* Ca2MgTe3 (Cmcm): optB88-vdW (remark: doubtful) CBM effective mass 0.29 m₀
* TiGaB (P-6m2), +0.5% biaxial strain in the (0001) plane: DFT (PBEsol) volume per atom 12.0 A^3/atom
* SnGeO4 (Cmmm), +3% (001) biaxial strain: DFT (PBEsol) E_strained − E_unstrained 17.75 meV atom⁻¹, average in-plane stress (σ_xx + σ_yy)/2 (tensile > 0) 8.472 GPa
* RbInO2 (R-3m), in the KInO2 lattice: DFT (r2SCAN) minimum optical phonon frequency ω_min at the Γ point (imaginary modes negative) 99.14 cm^-1, average electronic part of the relative permittivity 3.758, n_avg (long-wavelength limit, mean over directions) 1.939, optical birefringence (extraordinary minus ordinary) -0.129
* KYSeS (C2/m): PET-OMat-S (machine-learned potential) shear modulus (VRH average) 21.50 GPa, modulus of elasticity (Hill average) 54.20 GPa, highest zone-center phonon frequency of the computed cell 244.9 cm^-1, ΔH_mix relative to KYS2 (P-3m1) and KYSe2 (P-3m1) 6.747 meV atom⁻¹, Poisson's ratio ν_H in the Hill approximation 0.260, longitudinal wave velocity of the polycrystalline aggregate 4.343 km s⁻¹
* Ag2ZnSiS2Se2 (Fmm2): DFT (PBEsol) volume per atom 21.8 A^3/atom
* LiPd2Sn (Fm-3m): DFT (r2SCAN) mass per unit volume 9.017 g cm⁻³, mean nearest-neighbour distance 2.725 Å, unit cell dimension a 6.294 Å, average nearest-neighbor distance at the 8-coordinate Li site 2.725 Å; vs experiment: a = 6.264 Å (Heusler L21, 300 K, powder XRD)
* TiMo2Ru (Immm): hybrid DFT (HSE06) volume per atom 14.9 A^3/atom
* Hf2TiS6 (P-3m1): HSE06+D3 minimum optical phonon frequency ω_min at the Γ point (imaginary modes negative) 12.94 cm^-1
* CsCdTlCl6 (P312), +1.5% (0001) biaxial strain: rev-vdW-DF2 volume per atom 34.7 A^3/atom
* LaIrAs (I4_1md), -1% (100) biaxial strain: vdW-DF-C09 near-Fermi-level density of states (DOS, window half-width ≈ 0.2 eV) 0.604 states/eV per atom
* MnP-type PdSi (Pnma), -2.4% uniaxial strain along [001]: DFT (r2SCAN) (remark: without LO-TO splitting) highest phonon wavenumber at q = 0 (without LO–TO splitting) 381 cm^-1
* Mg6TeS5 (Cm): r²SCAN+D4 (remark: doubtful: it includes the strain energy of another functional's geometry) ΔH_mix relative to MgTe (F-43m) and MgS (F-43m) 24.66 meV atom⁻¹
* Cd4Hg4S7Se (P3m1): DFT (PBEsol) (remark: doubtful: the gap is so narrow that the bands may be crossed or inverted) theoretical E_g^dir 0.020 eV
* K2NiF4-type Ca2SiO4 (I4/mmm), +2.4% uniaxial strain along [110]: DFT (PBEsol) E_strained − E_unstrained 5.147 meV atom⁻¹, uniaxial tensile stress (negative in compression) 6.385 GPa
* BaCaBO3F (P-6): SevenNet-l3i5 (machine-learned potential) formation energy per atom -3.07 eV/atom
* NaFe2IO6 (R3): r²SCAN+rVV10 net magnetic moment μ 0.00 μB per atom
* Ti3Ni (Pm-3n): DFT (LDA) near-Fermi-level density of states (DOS, window half-width ≈ 0.2 eV) 1.293 states/eV per atom
* Al3GaS4F4 (P3m1): PET-MAD-S 1.6+D3(BJ) (machine-learned potential) formation energy per atom -2.12 eV/atom
* RbICl (P1), in the KICl lattice: hybrid DFT (HSE06) theoretical E_g 2.88 eV
* Al3GaGeSb2Te (Cm): hybrid DFT (HSE06) mass per unit volume 4.396 g cm⁻³, mean nearest-neighbour distance 2.545 Å, unit cell dimension a 8.604 Å, lattice parameter b 8.587 Å, lattice parameter c 7.431 Å, lattice angle β of the conventional cell 125.1 °
* Mg3CdZn2O6 (P3m1): SevenNet-l3i5 (machine-learned potential) volume per atom 13.0 A^3/atom
* MgAs2O6 (P-31m), uniaxial strain ε = -1.6% along [11-20]: DFT (LDA) E_strained − E_unstrained 2.310 meV atom⁻¹, uniaxial tensile stress (negative in compression) -4.572 GPa
* Al2Ga2GeSb2Te (C2): r²SCAN+D3(BJ) volume per atom 27.5 A^3/atom
* Ta4Pt (R-3m): DFT (PBEsol) (remark: without LO-TO splitting) highest phonon wavenumber at q = 0 (without LO–TO splitting) 187 cm^-1
* Y2ScInN4 (P4/mmm): hybrid DFT (HSE06) theoretical E_g^dir 0.923 eV
* Sn3Ge5 (P-4m2), +1.5% biaxial (110) strain at constant perpendicular cell length: DFT (PBEsol) minimum optical phonon frequency ω_min at the Γ point (imaginary modes negative) 48.15 cm^-1
* Cu2B2S3Se (C2), +2% biaxial (001) strain at constant perpendicular cell length: TASK theoretical E_g 2.24 eV
* Cs2KInCl6 (Fm-3m): r²SCAN0 volume per atom 32.7 A^3/atom
* MgZn2O3 (I-4m2): DFT (LDA) volume per atom 11.4 A^3/atom
* WCu2Ag (P4/mmm), in the WPd2Ag lattice: DFT (PBEsol) near-Fermi-level density of states (DOS, window half-width ≈ 0.2 eV) 0.587 states/eV per atom, mean carrier speed at the Fermi energy 4.528 10⁵ m/s, directionally averaged bare plasma frequency 5.477 eV, intraband plasma energy for polarisation parallel to the basal plane 6.098 eV, ħω_p,c 3.954 eV, bulk resistivity × MFP, directional mean 10.70 10⁻¹⁶ Ω m²
* BaMgTe2 (R3m): DFT (PBEsol) c13 23.71 GPa, c33 84.65 GPa, c44 22.92 GPa, Poisson's ratio ν_H in the Hill approximation 0.285, longitudinal wave velocity of the polycrystalline aggregate 3.513 km s⁻¹, aggregate shear-wave velocity V_S 1.927 km s⁻¹